DFT results

| Crystal | Space group | System | Method | Remark | Result | observed |
|---|---|---|---|---|---|---|
| monoclinic Bi$_4$S$_3$Te$_3$ | C2/m | - | PET-MAD-S 1.6+D3(BJ) (machine-learned potential) | - | lowest zone-center optical phonon frequency (negative if imaginary) 20.57 cm⁻¹ | - |
| B2 MnPd | Pm$\bar{3}$m | uniaxial [001] strain of +1% | DFT (PBEsol) | - | maximum site-projected spin moment 3.765 μB; E(ε) − E(0) -1.044 meV/atom; applied uniaxial stress (σ > 0 for tension) -2.206 GPa | unstrained MnPd (CuAuI type, P4/mmm): ordered moment 4.4 μB (for Mn, 298 K, neutron diffraction) |
| LiBiTi2O6 | P4/mmm | - | DFT (PBE) | - | Voigt–Reuss–Hill shear modulus 74.32 GPa; modulus of elasticity (Hill average) 195.7 GPa; elastic stiffness c11 294.4 GPa; elastic stiffness c12 99.57 GPa; elastic stiffness c13 131.1 GPa | - |
| monoclinic SbSe$_2$ | C2/c | - | DFT (PBEsol) | - | mass per unit volume 5.613 g/cc; mean nearest-neighbor separation 2.698 angstrom; unit-cell parameter a 15.84 angstrom; b lattice parameter 5.532 angstrom; lattice parameter c 7.552 angstrom; conventional unit cell angle β 90.39 deg | - |
| B1 lithium chloride | - | - | r2SCAN+rVV10 | - | mean atomic volume 16 Å³/atom | volume 17.00 Å³/atom (diffraction) |
| Ga8P3As5 | P2 | - | LAK | doubtful: it includes the strain energy of another functional's geometry | E$_{form}$ -0.5 eV/atom | - |
| rhombohedral ScInN$_2$ | R$\bar{3}$m | external pressure of 8 GPa | PBE0 | - | computed VBM–CBM gap 3.9 eV | - |
| Cd2ZnS2Se | P3m1 | +3.6% uniaxial strain along [11-20], other dimensions held | DFT (PBE) | without LO-TO splitting | top zone-centre optical mode 292 cm⁻¹ | - |
| Na2MgHg | P63/mmc | - | DFT-LDA | - | mean atomic volume 25 Å³/atom | - |
| kesterite-type CZTS | - | +3% isotropic strain within the (001) plane | DFT (PBE) | - | E(ε) − E(0) 8.263 meV/atom; average in-plane stress (tensile positive) 2.186 GPa | - |
| In3GaSe4 | P3m1 | +1% biaxial strain in the (0001) plane | HSE06@PBE | - | computed direct band gap 0.715 eV | - |
| GeF2 | P42/mnm | - | DFT-LDA | doubtful: it includes the strain energy of another functional's geometry | E$_{form}$ -2.1 eV/atom | GeF2 (P212121): formation enthalpy -157.3 kcal/mol (single crystal, 298 K, fluorine bomb calorimetry) |
| GeBiInTe$_4$ | - | 2D sheet, uniaxially strained by +1.2% along a shortest lattice vector | DFT (PBE) | doubtful | workfunction 5.2 eV | - |
| cubic AgWO$_3$ | Pm$\bar{3}$m | - | r2SCAN meta-GGA | - | E$_{form}$ -1.6 eV/atom | - |
| WMo2N3 | P-3m1 | +1% biaxial strain in the (0001) plane | DFT (PBEsol) | - | computed VBM–CBM gap 0.0 eV | - |
| ScAlN2 | C2/m | - | DFT (PBE) | doubtful | harmonic mean of the directional hole effective masses 0.415 m_0 | - |
| cubic zirconium diselenide (ZrSe$_2$) | Fm$\bar{3}$m | - | DFT (PBE) | - | mass per unit volume 5.758 g/cc; mean nearest-neighbor separation 2.858 angstrom; unit-cell parameter a 6.600 angstrom; mean Se-site bond distance (CN = 4) 2.858 angstrom | ZrSe2 (hexagonal, P-3m1): density 5.48 g/cm³ |
| orthorhombic Ta$_2$VC$_3$ | Immm | -1.2% isotropic strain within the (001) plane | DFT (PBE) | - | electronic density of states near the Fermi level (within about 0.2 eV) 0.432 states/eV per atom; E(ε) − E(0) 6.819 meV/atom; average in-plane stress (tensile positive) -8.142 GPa | - |
| tetragonal Ag$_2$Cu$_2$PF | P4mm | external pressure of 10 GPa | DFT (PBE) | - | electronic density of states near the Fermi level (within about 0.2 eV) 0.236 states/eV per atom | - |
| cubic Ru$_2$FeSn | Fm$\bar{3}$m | - | AM05 | - | electronic density of states near the Fermi level (within about 0.2 eV) 0.690 states/eV per atom; average Fermi velocity 3.296 10⁵ m/s; spin polarization near the Fermi level 53.76 %; Voigt–Reuss–Hill shear modulus 96.27 GPa; modulus of elasticity (Hill average) 252.3 GPa; elastic stiffness c11 318.2 GPa | - |
| rhombohedral Sc$_2$Se$_2$Te | R$\bar{3}$m | - | DFT-LDA | - | E$_{form}$ -1.6 eV/atom | - |
| cubic Ce$_2$ZnZrO$_6$ | Fm$\bar{3}$m | - | DFT (PBE) | - | E$_{form}$ -2.7 eV/atom | - |
| cubic Sn$_3$SiC$_4$ | P$\bar{4}$3m | +1% isotropic strain within the (001) plane | DFT (PBE) | - | harmonic mean of the directional hole effective masses 0.505 m_0 | - |
| trigonal Al$_2$Cu | P$\bar{3}$m1 | - | DFT (PBE) | - | product of resistivity and electron mean free path in the ab plane 8.733 10⁻¹⁶ Ω m²; ρ$_{0λ}$ along c 15.00 10⁻¹⁶ Ω m² | - |
| monoclinic RbNaBi$_2$O$_4$ | C2 | - | HSE06@PBE | - | computed direct band gap 3.181 eV | - |
| monoclinic HfZrSi$_4$ | P2/c | - | MACE-MPA-0 (machine-learned potential) | - | mean atomic volume 16 Å³/atom | - |
| rhombohedral silver bifluoride (AgHF$_2$) | R$\bar{3}$m | external pressure of 12 GPa | DFT (PBEsol) | - | lowest zone-center optical phonon frequency (negative if imaginary) 26.72 cm⁻¹; average high-frequency dielectric constant 3.725 | - |
| orthorhombic Ga$_8$PAs$_6$Sb | Pmm2 | - | DFT (PBEsol) | - | mean atomic volume 23 Å³/atom | - |
| InBNAs | P-6m2 | - | PBE+D3(BJ) | - | incompressibility 65 GPa | - |
| NaPSSe | R3m | - | PET-OMAD-S+D3(BJ) (machine-learned potential) | - | E$_{form}$ -0.5 eV/atom | - |
| Al4Sb3Bi | P-4m2 | on the lattice of Ga4Sb3Bi | SevenNet-0+D3(BJ) (machine-learned potential) | - | incompressibility 56 GPa | - |
| tetragonal SnZn$_3$S$_4$ | P4/mmm | - | LAK | - | electronic density of states near the Fermi level (within about 0.2 eV) 0.125 states/eV per atom | - |